First-principles data

Task: estimate the HSE06+D3(BJ) result for C10H12P2 (space group P-1).
Answer: calculated E_g 3.39 eV

Q: What does TASK give for Mg4CdSnS6 (space group P2/m) (on the lattice of Mg4CdZnS6)?
A: The calculated E_g is 1.44 eV.

Q: What does PBEsol+SOC give for W2VO6 (space group P4_2/mnm)?
A: The calculated E_g is 0.00 eV.

Task: estimate the HSE03 result for Fe2AgGa3 (space group P4/mmm) (on the lattice of Fe2AgAl3).
Answer: calculated E_g 0.00 eV

Q: What does r²SCAN give for YNi5Al2 (space group I4/mmm)?
A: The calculated E_g is 0.00 eV.

Q: What does HSE06 give for Ag5Al3 (space group C2/m)?
A: The calculated E_g is 0.00 eV.

Q: What does HSE06 give for ordered MgPbSTe0.5Se0.5 (space group Pm)?
A: The calculated E_g is 1.99 eV.

Q: What does r²SCAN give for Li2PbSnS2Se2 (space group P-421m)?
A: The calculated E_g is 2.10 eV.

Q: What does HSE06+D3 give for C4H12Ag2N4O8Pt (space group P2_1/c) (at 1.5 GPa)?
A: The calculated E_g is 2.68 eV.

Task: estimate the PBEsol result for MgSc3C (space group Cmmm).
Answer: calculated E_g 0.00 eV

Q: What does PBEsol+D3(BJ) give for 3R-Lu2CCl2 (at 3 GPa)?
A: The calculated E_g is 0.72 eV.

Task: estimate the AM05 result for BaCu2O2 (space group I4_1/amd).
Answer: calculated E_g 1.39 eV

Task: estimate the WC result for CaF2 (calcium difluoride) (space group P6_3/mmc) (at 4 GPa).
Answer: calculated E_g 6.10 eV
Measurements on CaF2 (Fm-3m) at ambient pressure find a band gap of 12.0 eV (approximate value).

Q: What does PBEsol+D3(BJ) give for C2H6N10S2 (space group P-1)?
A: The calculated E_g is 2.08 eV.

Q: What does optPBE-vdW give for SbTeSe4 (space group C2/c)?
A: The calculated E_g is 0.00 eV.

Task: estimate the revM11 result for SnTeS4 (space group P-1).
Answer: calculated E_g 6.04 eV

Q: What does HISS give for Nb2NiSb (space group P2_1/m) (on the lattice of Nb2NiAs)?
A: The calculated E_g is 0.00 eV.

Task: estimate the PBEsol result for Ruddlesden-Popper distrontium titanate (+3% uniaxial strain along [110]).
Answer: calculated E_g 1.89 eV
As measured, unstrained Sr2TiO4 (I4/mmm) has a band gap of 3.52 eV (powder, 295 K, diffuse reflectance).

Task: estimate the HSE06 result for NiPt3Te4 (space group Fmmm) (+3% biaxial strain in the (001) plane, other dimensions held).
Answer: calculated E_g 0.00 eV

Task: estimate the B1WC result for BaSb3 (space group P2_1/c).
Answer: calculated E_g 1.03 eV

Task: estimate the HSE06 result for MgZn2O3 (space group P3m1) (+2.4% uniaxial strain along [11-20], other dimensions held).
Answer: calculated E_g 2.73 eV
When MgZn2O3 (alloy, P63mc) is measured, the band gap is 3.99 eV (film, optical transmission).

Task: estimate the rev-vdW-DF2 result for ordered VNbS2.5Se1.5 (space group Pm) (no spin).
Answer: calculated E_g 0.00 eV

Task: estimate the PBEsol result for Ca6Cd2N (space group Fm-3m) (+1% biaxial strain in the (111) plane, other dimensions held).
Answer: calculated E_g 0.00 eV

Q: What does TPSS give for ordered Sr0.5Ca1.5IrAgN (space group Fmmm)?
A: The calculated E_g is 0.00 eV.

Q: What does r²SCAN give for CaAu5Si2 (space group Immm) (+1% uniaxial strain along [010], other dimensions held)?
A: The calculated E_g is 0.00 eV.

Task: estimate the HISS result for ordered Mg0.5Hg0.5SnSb2 (space group I-4).
Answer: calculated E_g 0.51 eV

Task: estimate the HSE06 result for SrLiSb (space group P6_3/mmc).
Answer: calculated E_g 1.37 eV

Task: estimate the PBEsol result for W2MoCo3 (space group Pmm2) (-1.2% biaxial strain in the (010) plane).
Answer: calculated E_g 0.00 eV

Task: estimate the HSE03+SOC result for ZnSnGePAs (space group P1).
Answer: calculated E_g 0.29 eV

Q: What does LC-ωPBE give for Cd3BeS2Te2 (space group Pm) (-0.75% biaxial strain in the (001) plane)?
A: The calculated E_g is 6.10 eV.

Q: What does PBEsol+DMFT give for Ni2Se3S (space group C2/m) (C2/m order with 42% unlike pairs)?
A: The calculated E_g is 0.00 eV.

Q: What does sX-LDA give for BeZnSi2P4 (space group C2)?
A: The calculated E_g is 1.61 eV.